Calculated properties

Task: estimate the DFT (PBEsol) result for SiO2 (silicon(IV) oxide) (C2).
Answer: volume 17.2 Å³ per atom
Experiment gives SiO2 (P3121) a volume of 12.62 Å³/atom (diffraction).

Q: What does DFT (PBEsol) give for KSnSb (P6_3mc)?
A: The shear modulus (Hill average) is 13.41 GPa, the Young's modulus (Hill average) is 33.70 GPa, the elastic constant C11 is 45.17 GPa, the elastic constant C12 is 15.61 GPa and the elastic constant C13 is 14.43 GPa.

Task: estimate the DFT (PBE) result for Pb2BiNbO6 (Amm2) (-2% biaxial strain in the (010) plane) (remark: doubtful).
Answer: mean electron effective mass 0.57 electron masses

Q: What does DFT-LDA give for Sn4S3Se (Imm2) (uniaxial strain ε = -3% along [100])?
A: The energy relative to the unstrained cell is 5.022 meV/atom and the uniaxial stress, positive in tension is -2.243 GPa.

Q: What does DFT (PBE) give for MgHgSe2 (R3m) (at 4.5 GPa)?
A: The mean electron effective mass is 0.06 electron masses.

Task: estimate the RPBE result for WMo2 (Fmmm) (-1.5% (001) biaxial strain).
Answer: density of states within about 0.2 eV of the Fermi level 0.540 states/eV per atom and mean Fermi velocity 7.754 10⁵ m/s

Q: What does HSE06+D4 give for orthorhombic MgSiN2 (Pna21) (-1% biaxial strain in the (010) plane)?
A: The theoretical smallest direct gap is 6.016 eV.
In the lab, MgSiN2 (Pna21) shows a smallest direct gap of 6.35 eV (film, optical transmittance).

Q: What does revTPSS give for WSSe (P6_3mc) (fixed ReSSe cell)?
A: The theoretical smallest direct gap is 1.805 eV.
As measured, WSSe (alloy, P63/mmc) has an optical gap of 1.77 eV (1 layer, micro-photoluminescence peak).

Q: What does PET-MAD-S 1.6 (machine-learned potential) give for In4B4As3P5 (Pmm2)?
A: The volume is 18.7 Å³ per atom.

Q: What does PET-OMAD-S (machine-learned potential) give for Hg3Zn2Se2Te3 (R3m) (uniaxial strain ε = +1.2% along [11-20])?
A: The volume is 29.7 Å³ per atom.

Task: estimate the DFT (PBEsol) result for FePtPdNi (Pmmm) (-3.6% (001) biaxial strain).
Answer: density of states within about 0.2 eV of the Fermi level 0.808 states/eV per atom, mean Fermi velocity 3.124 10⁵ m/s, spin polarisation near the Fermi level -58.75 % and largest spin moment on one atom 3.183 μB

Task: estimate the SCAN result for PdIrGe (P4/nmm) (fixed PdNiGe cell).
Answer: density of states within about 0.2 eV of the Fermi level 0.569 states/eV per atom

Task: estimate the HSE06 hybrid DFT result for Ba4AlGa3Si4H4 (P3m1) (on the lattice of Sr4AlGa3Si4H4).
Answer: theoretical band gap 0.90 eV

Q: What does PET-MAD-S 1.6 (machine-learned potential) give for Sc2O3 (scandium sesquioxide) (C2/m) (at 4 GPa)?
A: The volume is 11.7 Å³ per atom.
Experiment gives Sc2O3 (Ia-3) at ambient pressure a volume of 11.92 Å³/atom (diffraction).

Q: What does MACE-MPA-0 (machine-learned potential) give for LiMgBO3 (lithium magnesium borate) (C2/c)?
A: The formation energy is -2.56 eV per atom.

Task: estimate the GW (G0W0 from PBE) result for WMoS2Se2 (P-6m2) (-1.5% (0001) biaxial strain) (remark: doubtful).
Answer: theoretical smallest direct gap 1.819 eV
In experiments on WMoS2Se2 (alloy, P63/mmc), the optical gap is 1.74 eV (nanostructure, UV-Vis absorbance).

Q: What does PET-MAD-S 1.6 (machine-learned potential) give for Na4LiBr5 (I4/mmm) (uniaxial strain ε = +1% along [001])?
A: The volume is 25.5 Å³ per atom.

Task: estimate the DFT (PBEsol) result for HfZrO4 (Pmmn) (remark: doubtful).
Answer: static dielectric constant 59.9
In the lab, Hf0.5Zr0.5O2 (orthorhombic Pca2_1 (ferroelectric), Pca21) shows a static permittivity of 32 (film, 10 nm, 300 K, capacitance-electric field measurement).

Q: What does DFT (PBEsol) give for spinel magnesium gallium oxide (Fd-3m) (-3% (001) biaxial strain)?
A: The static dielectric constant is 9.9.
Experimentally, unstrained MgGa2O4 (spinel, Fd-3m) has a static permittivity of 9.3 (maximum value among ceramics).

Q: What does DFT (PBEsol) give for BiMnO3 (bismuth manganese trioxide) (P4mm)?
A: The volume is 11.9 Å³ per atom.

Q: What does DFT (PBEsol) give for Pb2ZrTiO6 (lead zirconate titanate 50/50) (P4mm) (+2.4% (001) biaxial strain)?
A: The energy relative to the unstrained cell is 8.996 meV/atom and the mean in-plane stress, positive in tension is 4.588 GPa.

Task: estimate the BLYP result for MnCrGa2 (Fm-3m) (shear strain of +2.25% between the [110] and [001] directions).
Answer: density of states within about 0.2 eV of the Fermi level 0.639 states/eV per atom, mean Fermi velocity 3.530 10⁵ m/s, spin polarisation near the Fermi level -50.93 % and largest spin moment on one atom 2.201 μB

Task: estimate the PBE0 result for TiZrS4 (P-3m1).
Answer: theoretical smallest direct gap 1.829 eV

Q: What does DFT (PBEsol) give for InAlN2 (Cm)?
A: The theoretical smallest direct gap is 1.104 eV.
Experimentally, Al0.5In0.5N (alloy, wurtzite, P63mc) has an optical gap of 2.56 eV (film, sputtered on sapphire, degenerate n-type 10^20-10^21 cm-3, Burstein-Moss shifted).

Q: What does DFT (PBE) give for SiGe (P3m1) (+2% (10-10) biaxial strain)?
A: The energy relative to the unstrained cell is 9.015 meV/atom and the mean in-plane stress, positive in tension is 3.164 GPa.

Q: What does DFT (PBE) give for Sn2GeSiO8 (I-4) (remark: doubtful)?
A: The hole mass (harmonic mean over directions) is 7.157 m_e.

Task: estimate the r2SCAN meta-GGA result for double perovskite Ba2CoMoO6 (+1% (001) biaxial strain) (remark: doubtful: the cells may differ in a second way, such as a distortion that only some of them made, so their differences needn't come from the stated change).
Answer: density 6.654 g/cm³, mean distance to the nearest neighbour 2.126 Å, shortest distance from Mo to its first shell of neighbours 1.934 Å, longest distance from Mo to its first shell of neighbours 1.946 Å and strain normal to the (001) plane -1.685 %

Task: estimate the MACE-MPA-0 (machine-learned potential) result for Sn3C2Ge (Imm2).
Answer: lowest optical phonon at the zone centre (negative if imaginary) 79.54 cm⁻¹

Task: estimate the PET-OMat-S (machine-learned potential) result for MoCrBi4 (C2).
Answer: volume 26.8 Å³ per atom

Task: estimate the DFT (PBE) result for PdAuSn8 (C222).
Answer: formation energy -0.15 eV per atom

Task: estimate the DFT-LDA result for pyrite-type ruthenium ditelluride.
Answer: theoretical band gap 0.00 eV
Measurements on it find a band gap of 0.39 eV (single crystal, optical absorption).

Task: estimate the DFT (PBEsol) result for Al2PAs (R3m).
Answer: hole mass (harmonic mean over directions) 0.279 m_e, shear modulus (Hill average) 42.50 GPa, Young's modulus (Hill average) 108.2 GPa, elastic constant C11 144.3 GPa and elastic constant C12 51.25 GPa